Calculated properties

| Compound | Symmetry | Case | Functional | Remark | Calculated Eg^dir [eV] | experimental value |
|---|---|---|---|---|---|---|
| sinoite (disilicon dinitride oxide) | - | - | DFT (LDA) | - | 4.993 | - |
| sodium molybdate | Fd-3m, No. 227 | - | DFT-r2SCAN | - | 4.875 | optical gap 4.57 eV (absorption edge from [F(R)hv]^2 plot, UV-Vis diffuse reflectance) |
| Mo3SnS5Se3 | P3m1 | - | GFN1-xTB (tight binding) | doubtful: it relaxed to a cell whose proportions differ from the given one's by over 8% | 0.368 | - |
| CaCH2O3Cl | C2/m, No. 12 | - | DFT-r2SCAN | - | 4.143 | - |
| lanthanum scandium tantalum oxide LaScTa2O8 | P2, No. 3 | - | GW (G0W0 from PBE) | - | 5.754 | - |
| SiGe | P3m1, No. 156 | - | DFT-PBE | - | 0.634 | - |
| barium strontium zirconium oxide BaSr2Zr3O9 | P-3m1, No. 164 | - | DFT-r2SCAN | - | 3.987 | - |
| MgAgAs-type SnAuLu | - | - | rSCAN | doubtful: the gap is so narrow that the bands may be crossed or inverted | 1.037 | - |
| Cd4Zn2S5Te | P3m1 | at 1 GPa | r²SCAN+D3(BJ) | - | 0.753 | - |
| TiSnS2Se2 | P3m1, No. 156 | biaxially strained by +1% in the (0001) plane | r²SCAN+rVV10 | - | 0.537 | - |
| GaIn3Se3S | P3m1, No. 156 | biaxially strained by -1.5% in the (0001) plane | B3LYP | - | 1.886 | - |
| rock-salt lead(II) telluride | Fm-3m, No. 225 | external pressure of 6 GPa | DFT-r2SCAN | - | 0.758 | PbTe (rocksalt, Fm-3m) at ambient pressure: smallest direct gap 0.32 eV (300 K) |
| lead zirconium hafnium oxide Pb2ZrHfO6 | P4/mmm, No. 123 | - | DFT (LDA) | - | 2.243 | - |
| CaCd2P2 | P-3m1 | at 6 GPa | HSE06@PBE | - | 1.963 | CaCd2P2 (P-3m1) at ambient pressure: band gap 1.58 eV (powder, photoluminescence) |
| aluminium niobate | P2_1/c, No. 14 | - | HSE06@PBE | - | 4.236 | - |
| Mo2SSe2Te | Cm | - | LAK | - | 0.840 | - |